[DFT-r2SCAN] V2Fe3Al in P4/mmm: net spin moment = 0.2 μB per atom
[DFT-r2SCAN] LaAlO3 in Imma: volume = 11 Å³/atom [lab value: LaAlO3 (Pm-3m): volume 11.11 Å³/atom (diffraction)]